Computed values

crystal  space group  method  result  experiment
Cs₂GaI₄K  P2/m  r²SCAN + spin-orbit coupling  valence spin splitting 0.00 meV; valence spin splitting coefficient α 0.00 eV Å; conduction spin splitting 0.00 meV; conduction spin splitting coefficient α 0.00 eV Å  -
RbMnSbSe3  Cmc21  r²SCAN+rVV10  electrons per atom (filled shells, Rb 4p) 6.0; band centre from the valence band top (filled shells, Rb 4p) -11.23 eV; electrons per atom (filled shells, Mn 3d) 5.3; band centre from the valence band top (filled shells, Mn 3d) -3.02 eV; electrons per atom (filled shells, Sb 5s) 1.9; band centre from the valence band top (filled shells, Sb 5s) -8.42 eV  -
Sr2Sb  I4/mmm  r²SCAN+rVV10  volume 37.1 Å³/atom  volume = 36.29 Å³/atom (diffraction)
AsBaCr₂O₁₀  P1̄  r2SCAN meta-GGA  nearest neighbours (O–O) 1.47 Å; nearest neighbours (Cr–O) 1.59 Å; nearest neighbours (As–O) 1.63 Å; nearest neighbours (Ba–O) 2.72 Å  -